Computed values

KNiFeF<sub>6</sub> (space group P4<sub>2</sub>/mmc) was studied in r²SCAN, where its ΔH<sub>f</sub> equals -2.62 eV atom⁻¹. FePd<sub>3</sub>H<sub>4</sub> (space group Pm-3m) was studied in r²SCAN, where its atomic volume equals 8.4 Å^3/atom. BaPb<sub>3</sub> (space group R-3m) was studied in r2SCAN+rVV10, where its net magnetization equals 0.00 μB/atom. As measured, Cs3MnBr5 (I4/mcm) has a volume of 39.83 Å³/atom (diffraction). Cs<sub>3</sub>MnBr<sub>5</sub> (space group I4/mcm) was studied in r2SCAN+U, where its atomic volume equals 40.5 Å^3/atom.